MgIr5Be2B2 (Cmmm) by GGA-PBEsol => calculated band gap Eg 0.0 eV
BaMgGa (Pnma) by GGA-PBE => calculated band gap Eg 0.0 eV
LiFe5O8 (R3m) by HSE06 hybrid DFT => calculated band gap Eg 2.3 eV; vs measured: Li0.5Fe2.5O4 (alloy): optical gap = 2.4 eV (absorption edge, (111) epitaxial film on sapphire)
Lu(OH)Cl2 (C2/m) by r2SCAN+D4 => calculated band gap Eg 5.8 eV
Tl4SBr2 (P4mm) by HSE06 hybrid DFT => calculated band gap Eg 1.2 eV
Ca3PbH2 (Cmcm) by GGA-PBE => calculated band gap Eg 0.1 eV
Cs3Ba2As2I (C2/c) by GGA-PBE => calculated band gap Eg 0.5 eV
CaVP2Se6 (P-31c) by r2SCAN+rVV10 => calculated band gap Eg 1.1 eV
VW3S6Cl2 (P3m1) by r2SCAN+rVV10 => calculated band gap Eg 0.7 eV
MgPdBr6 (C2) by HSE06 hybrid DFT => calculated band gap Eg 1.7 eV
NiAu(CN)3 (P21/m) by r2SCAN meta-GGA => calculated band gap Eg 1.5 eV
Cs2AgSnAs2Cl (I-4m2) by HSE06 hybrid DFT => calculated band gap Eg 0.0 eV
MgZn(CN2)2 (R-3m) by HSE06 hybrid DFT => calculated band gap Eg 4.2 eV
orthorhombic CsPbCl3 (Pnma), start: r²SCAN by GW (G0W0@r2SCAN) => calculated band gap Eg 4.3 eV
Cs4TlBr5 (C2/m) by HSE06 hybrid DFT => calculated band gap Eg 4.8 eV
RuP3 (P-1) by r2SCAN meta-GGA => calculated band gap Eg 0.0 eV
YWO4Cl (C2/m) by HSE06 hybrid DFT => calculated band gap Eg 4.5 eV
FeNiP4 (P21) by HSE06 hybrid DFT => calculated band gap Eg 1.0 eV
Sc3Ni7Si5 (Fmm2) by r2SCAN meta-GGA => calculated band gap Eg 0.0 eV
NiMnI2 (P3m1) by HSE06 hybrid DFT => calculated band gap Eg 2.0 eV
PbCO3 (R3m) by r2SCAN meta-GGA => calculated band gap Eg 3.9 eV; vs measured: PbCO3 (Pnma): band gap = 4.4 eV
Cu2SiP2 (I-42d) by r2SCAN meta-GGA => calculated band gap Eg 0.0 eV
Cs2TiI2Br4 (I4/mmm) by HSEsol => calculated band gap Eg 2.1 eV; vs measured: Cs2TiI2Br4 (alloy, Fm-3m): optical gap = 1.13 eV (indirect optical onset)
Co4Cr16O39 (Pmm2) by r2SCAN meta-GGA => calculated band gap Eg 0.0 eV